Computed values

[r2SCAN] cubic RhAuCu4 (F-43m, No. 216): a-axis length = 6.749 angstrom
[r2SCAN] tetragonal MgZn2O3 (I4/mmm, No. 139), zinc-site aluminum, 10% Al-doped: a-axis length = 3.016 angstrom, lattice parameter c = 12.76 angstrom, avg. dopant–NN distance (6 neighbors) = 1.960 angstrom, relative change in mean atomic volume = 0.859 %
[r2SCAN] triclinic MgCd3Hg3S7 (P1, No. 1), mercury-site antimony (site 1 of 3), sublattice concentration 1/6: a-axis length = 4.148 angstrom, b-axis length = 9.216 angstrom, lattice parameter c = 10.30 angstrom, avg. dopant–NN distance (4 neighbors) = 2.650 angstrom, relative change in mean atomic volume = 1.326 %
[r2SCAN] orthorhombic GaAl5As3Sb3 (Pmm2, No. 25): a-axis length = 4.192 angstrom, b-axis length = 4.193 angstrom, lattice parameter c = 17.71 angstrom
[r2SCAN] monoclinic SrPd (P21/m, No. 11): a-axis length = 4.258 angstrom, b-axis length = 4.516 angstrom, lattice parameter c = 6.060 angstrom, density = 5.908 g cm⁻³, nearest-neighbor distance averaged over all atoms = 2.980 angstrom, average distance from Sr to its 7 nearest neighbors = 3.211 angstrom
[HSE06] Mg2HgZnS4 (R3m), Se substituting for S (next to 4 Mg), 6.25% Se: a-axis length = 4.016 angstrom, lattice parameter c = 39.52 angstrom, avg. dopant–NN distance (4 neighbors) = 2.539 angstrom, relative change in mean atomic volume = 0.949 %
[PBEsol] tetragonal K2NaNbO4 (I-4, No. 82), potassium-site strontium (site 2 of 2), sublattice concentration 1/10: a-axis length = 5.588 angstrom, lattice parameter c = 9.851 angstrom, avg. dopant–NN distance (4 neighbors) = 2.427 angstrom, relative change in mean atomic volume = 1.535 %
[HSE06] delafossite ScAgO2: a-axis length = 3.217 angstrom, lattice parameter c = 18.55 angstrom, density = 5.540 g cm⁻³, nearest-neighbor distance averaged over all atoms = 2.085 angstrom, shortest nearest-neighbor distance = 2.075 angstrom [experiment: a = 3.211, c = 18.538 Å (3-layer polytype, powder)]
[r2SCAN] Cd5HgSeTe5 (P3m1): a-axis length = 4.588 angstrom, lattice parameter c = 22.52 angstrom
[r2SCAN] Cu2B2SSe3 (C2), Te substituting for S, 1 in 4: a-axis length = 10.90 angstrom, b-axis length = 5.287 angstrom, lattice parameter c = 5.241 angstrom, avg. dopant–NN distance (2 neighbors) = 2.237 angstrom, relative change in mean atomic volume = 2.949 %
[r2SCAN+rVV10] triclinic W3MoS3Te5 (P1, No. 1): a-axis length = 3.390 angstrom, b-axis length = 5.868 angstrom, lattice parameter c = 14.15 angstrom
[r2SCAN] CoNi3Ge2Si2 (Amm2), Al substituting for Co, 1 in 4: a-axis length = 3.132 angstrom, b-axis length = 6.626 angstrom, lattice parameter c = 9.481 angstrom, avg. dopant–NN distance (6 neighbors) = 2.547 angstrom, relative change in mean atomic volume = 2.282 %
[r2SCAN] tetragonal Ti5WZn2 (I4/mmm, No. 139), titanium-site zirconium (next to 8 Ti, 2 W and 4 Zn), sublattice concentration 1/20: a-axis length = 4.518 angstrom, lattice parameter c = 12.66 angstrom, avg. dopant–NN distance (14 neighbors) = 2.998 angstrom, relative change in mean atomic volume = 1.169 %
[r2SCAN] orthorhombic In4NP2As (Pmm2, No. 25), nitrogen-site sulfur, sublattice concentration 1/4: a-axis length = 4.124 angstrom, b-axis length = 8.220 angstrom, lattice parameter c = 5.720 angstrom, avg. dopant–NN distance (4 neighbors) = 2.651 angstrom, relative change in mean atomic volume = 3.641 %
[r2SCAN] monoclinic Mg3Cd2Zn2O7 (Cm, No. 8), zinc-site silver (site 1 of 2), sublattice concentration 1/6: a-axis length = 10.97 angstrom, b-axis length = 3.329 angstrom, lattice parameter c = 10.11 angstrom, avg. dopant–NN distance (4 neighbors) = 2.202 angstrom, relative change in mean atomic volume = 1.404 %
[HSE06] delafossite YCuO2 (R-3m, No. 166), copper-site rhodium, 25% Rh-doped: a-axis length = 3.544 angstrom, lattice parameter c = 17.19 angstrom, avg. dopant–NN distance (2 neighbors) = 1.902 angstrom, relative change in mean atomic volume = 1.636 %
[r2SCAN+D3(BJ)] monoclinic AlSeI (C2/m, No. 12), selenium-site bismuth, sublattice concentration 1/12: a-axis length = 15.06 angstrom, b-axis length = 3.943 angstrom, lattice parameter c = 7.161 angstrom, avg. dopant–NN distance (3 neighbors) = 2.806 angstrom, relative change in mean atomic volume = 1.502 %
[r2SCAN] tetragonal Ti3Ta2NbRu6 (P4mm, No. 99), tantalum-site molybdenum (site 2 of 2), sublattice concentration 1/4: a-axis length = 4.330 angstrom, lattice parameter c = 9.585 angstrom, avg. dopant–NN distance (8 neighbors) = 2.759 angstrom, relative change in mean atomic volume = -0.597 %
[r2SCAN+D3(BJ)] monoclinic Pt3S4Te2 (C2/m, No. 12), tellurium-site bismuth, sublattice concentration 1/6: a-axis length = 6.437 angstrom, b-axis length = 11.15 angstrom, lattice parameter c = 5.309 angstrom, avg. dopant–NN distance (3 neighbors) = 2.746 angstrom, relative change in mean atomic volume = -4.335 %
[r2SCAN] orthorhombic HfPd2Cu (Pmmn, No. 59): a-axis length = 4.568 angstrom, b-axis length = 5.554 angstrom, lattice parameter c = 4.823 angstrom
[HSE06] hexagonal Na3Sr3P2Sb (P-62m, No. 189): a-axis length = 7.838 angstrom, lattice parameter c = 4.613 angstrom, density = 3.488 g cm⁻³, nearest-neighbor distance averaged over all atoms = 3.082 angstrom, average distance from P to its 9 nearest neighbors = 3.174 angstrom
[r2SCAN] monoclinic MgRuO4 (P2/c, No. 13): a-axis length = 4.532 angstrom, b-axis length = 5.598 angstrom, lattice parameter c = 5.039 angstrom, density = 4.924 g cm⁻³, nearest-neighbor distance averaged over all atoms = 1.885 angstrom, conventional unit cell angle β = 92.22 degrees
[r2SCAN] Ta3Ir (Pm-3n), Hf substituting for Ta, 1 in 24: a-axis length = 5.153 angstrom, avg. dopant–NN distance (14 neighbors) = 3.008 angstrom, relative change in mean atomic volume = 0.409 %
[r2SCAN] hexagonal Sc4ZnC2Bi (P-6m2, No. 187): a-axis length = 3.378 angstrom, lattice parameter c = 14.63 angstrom